{"formula": "Ge1 Li2 Mg1 O4", "sg": "C2/m", "xc": "rigid-ion Morse (force field)", "wavenumber of the lowest-lying optical phonon at the Brillouin zone centre (negative if imaginary) [cm-1]": 193.3}
{"formula": "BiAlO3", "sg": "P63/mmc", "xc": "HSE06@PBE", "computed bandgap energy [eV]": 2.5}
{"formula": "Mo1 Ru11", "sg": "Pmm2", "case": "+2% uniaxial strain along [100]", "xc": "CHGNet 0.3.0 (machine-learned potential)", "volume per atom [Å³/atom]": 14}
{"formula": "GeF2", "sg": "P212121", "xc": "HSE06@PBE", "computed bandgap energy [eV]": 5.2}
{"formula": "C1 Hf1 Li4 O6", "sg": "C2", "case": "at 16 GPa", "xc": "r²SCAN", "cell parameter along the b axis [Å]": 5.371, "lattice parameter c [Å]": 5.334, "mass per unit volume [g/cm3]": 4.869, "average nearest-neighbor distance [Å]": 1.636, "mean bond length between the Hf site and its 3 nearest neighbours [Å]": 1.912}
{"formula": "MgZn3S4", "sg": "Pm-3m", "case": "at 5 GPa", "xc": "GGA-PBEsol", "remark": "doubtful", "mean density of states in a window of roughly ±0.2 eV centred on EF [states/eV per atom]": 0.088}
{"formula": "antiperovskite Sc3InN", "xc": "LDA", "computed bandgap energy [eV]": 0.0}
{"formula": "LuGdNi8B2", "sg": "P6/mmm", "xc": "PBE+U", "lattice parameter along the a axis [Å]": 4.953, "lattice parameter c [Å]": 6.946}
{"formula": "Pb4 S5 Sb2 Te2", "sg": "R-3m", "xc": "rev-vdW-DF2", "ΔHf [eV atom⁻¹]": -0.5}
{"formula": "Li1 O3 Ta1", "sg": "Cmcm", "experiment": "Li1 O3 Ta1 (R3c): volume 10.57 Å³/atom (293 K, diffraction)", "xc": "PET-MAD-S 1.6 (machine-learned potential)", "volume per atom [Å³/atom]": 14}
{"formula": "In1 Sb2 Sc1 Te6", "case": "freestanding sheet", "xc": "GGA-PBEsol", "remark": "doubtful: the gap is so narrow that the bands may be crossed or inverted", "computed bandgap energy [eV]": 0.1}
{"formula": "defect stannite ZnGa2S4", "xc": "PBE+D3(BJ)", "volume per atom [Å³/atom]": 20}
{"formula": "Si1 Ti1", "sg": "Cmmm", "case": "+0.5% biaxial strain in the (010) plane", "xc": "GGA-PBE", "wavenumber of the lowest-lying optical phonon at the Brillouin zone centre (negative if imaginary) [cm-1]": 121.1}
{"formula": "NiAs-type CrSb", "case": "spins ferromagnetic", "xc": "GGA-PBEsol", "net magnetization [Bohr magnetons per atom]": 1.3}
{"formula": "Hg1 S1 Te1 Zn1", "sg": "R3m", "case": "at 8 GPa", "xc": "PBE0", "computed bandgap energy [eV]": 1.4}
{"formula": "Au3 Na1 Se2", "sg": "P-3m1", "xc": "revPBE", "harmonic average of the effective mass of holes over crystal directions [m_e]": 0.402}
{"formula": "Mg1 O6 Sn5", "case": "freestanding sheet", "xc": "PBE0@PBE", "remark": "doubtful", "ionization potential [eV]": 6.1}
{"formula": "Ca1 O6 Pb1 Ti2", "sg": "P4mm", "xc": "GGA-PBEsol", "volume per atom [Å³/atom]": 12}
{"formula": "O6 Pb2 Ti1 Zr1", "sg": "Pmm2", "case": "-0.5% biaxial strain in the (100) plane", "xc": "r²SCAN", "computed bandgap energy [eV]": 2.7}
{"formula": "O3-NaCoO2", "sg": "R-3m", "case": "+1% uniaxial strain along [1-100]", "xc": "GGA-PBEsol", "elastic strain energy [meV per atom]": 0.738, "uniaxial stress σ (positive in tension) [GPa]": 2.779}
{"formula": "Cd3ZnS3Se", "sg": "Pm", "xc": "PBEsol+D3(BJ)", "remark": "doubtful: it includes the strain energy of another functional's geometry", "ΔHf [eV atom⁻¹]": -0.6}
{"formula": "Ge2ZrSnO6", "sg": "R3m", "case": "+1% biaxial strain in the (10-10) plane", "xc": "LAK", "volume per atom [Å³/atom]": 14}
{"formula": "Mg1 O4 Zn3", "sg": "Pmm2", "case": "at 5 GPa", "xc": "GGA-PBE", "volume per atom [Å³/atom]": 12}
{"formula": "O6 Sn1 Sr2 Ti1", "sg": "I4/m", "case": "-3% biaxial strain in the (100) plane", "xc": "rigid-ion Morse (force field)", "remark": "doubtful", "elastic strain energy [meV per atom]": 25.10, "avg. in-plane stress (+ = tension) [GPa]": -11.02}
{"formula": "N2 Nb1 Ru2", "sg": "R3m", "case": "on the lattice of Hf2NbN2", "xc": "GGA-PBE", "average nearest-neighbor distance [Å]": 2.099, "average Ru-site bond length (first coordination sphere) [Å]": 2.461}
{"formula": "Nb1 S4 Ta1", "case": "freestanding sheet", "xc": "rSCAN", "mean density of states in a window of roughly ±0.2 eV centred on EF [states/eV per atom]": 0.715}
{"formula": "C", "case": "freestanding sheet, -1% uniaxial strain in its plane, at right angles to a shortest lattice vector", "xc": "GFN1-xTB (tight binding)", "remark": "without LO-TO splitting", "top zone-centre optical mode [cm-1]": 1531}
{"formula": "β-Pb3P2O8", "case": "+1% biaxial strain in the (11-20) plane", "xc": "LDA", "electron effective mass [m_e]": 0.52}
{"formula": "As4 S3 Se3", "sg": "Cm", "case": "-1.5% biaxial strain in the (100) plane", "xc": "PBE+D3(BJ)", "computed smallest direct gap [eV]": 0.782}
{"formula": "Ir11Ni", "sg": "P-6m2", "case": "at 4 GPa", "xc": "r²SCAN", "volume per atom [Å³/atom]": 14}
{"formula": "C1 Ge1 Pb1 Sn1", "sg": "P3m1", "case": "+3% biaxial strain in the (0001) plane", "xc": "PET-OMat-S (machine-learned potential)", "elastic strain energy [meV per atom]": 15.08, "avg. in-plane stress (+ = tension) [GPa]": 3.204}
{"formula": "In5P4As", "sg": "I-4m2", "case": "-0.75% biaxial strain in the (001) plane", "xc": "r²SCAN", "volume per atom [Å³/atom]": 26}